1. ordered InGa0.5Al0.5Se3 (R3, no. 146): revTPSS (remark: doubtful) average DOS within approximately ±0.2 eV of the Fermi level 0.009 states/eV per atom
2. ZrO2 (zirconia) (P4_2/nmc, no. 137), (001) plane strained biaxially by +1.5%: GGA-PBE (remark: doubtful) minimum optical phonon frequency ω_min at the Γ point (imaginary modes negative) 29.91 cm-1
3. Sr4Ca3Ni3 (P63mc): GGA-PBE lattice constant a 10.61 Å, c-axis length 6.531 Å
4. ZnPbNCl (P3m1, no. 156), under biaxial strain of +3% in the (0001) plane, other dimensions fixed: rev-vdW-DF2 average nearest-neighbor distance ⟨d_NN⟩ 2.145 Å, shortest Cl nearest-neighbour distance 2.478 Å, maximum first-shell Cl–neighbour separation r_max 2.478 Å
5. Ge3P4 (P31c, no. 159): GGA-PBEsol (remark: without LO-TO splitting) highest Γ-point phonon frequency 389 cm-1
6. VHfC (P3m1, no. 156): GGA-PBEsol magnetic moment 0.13 μ_B/atom
7. TiYRbO4 (I4mm, no. 107): MACE-MPA-0 (machine-learned potential) average volume per atom 16.2 A^3/atom
8. Sn2GeO2 (I-4m2, no. 119): PBE+D3(BJ) (remark: doubtful) average DOS within approximately ±0.2 eV of the Fermi level 0.306 states/eV per atom
9. CuPt-ordered InGaAs2 (R3m), -2% biaxial strain in the (0001) plane: GGA-PBEsol minimum optical phonon frequency ω_min at the Γ point (imaginary modes negative) 45.17 cm-1
10. TiO2 (titanium dioxide) (P6_222, no. 180): MS2 average volume per atom 20.2 A^3/atom [measured: TiO2 (P42/mnm): volume 10.41 Å³/atom (diffraction)]
11. Ni2Fe (I4/mmm, no. 139): GGA-PBE lattice constant a 2.514 Å, c-axis length 10.59 Å, ρ 8.598 g/cm3, average nearest-neighbor distance ⟨d_NN⟩ 2.503 Å [measured: Ni2Fe (awaruite, Pm-3m): density 8.1 g/cm³ (natural mineral, specific gravity, minor Co, S and SiO2)]
12. Cu (Fm-3m): LAK average DOS within approximately ±0.2 eV of the Fermi level 0.291 states/eV per atom, Fermi velocity averaged over the Fermi surface 11.46 10⁵ m/s